DFT results

[GGA-PBE] Sb2AsPO10 [C2]: lattice constant a = 6.871 Å, lattice constant b = 8.466 Å, lattice constant c = 7.188 Å
[GGA-PBEsol] cubic BaZrO3 [Pm-3m]: volume = 14.6 Å³ per atom [measured: volume 14.73 Å³/atom (diffraction)]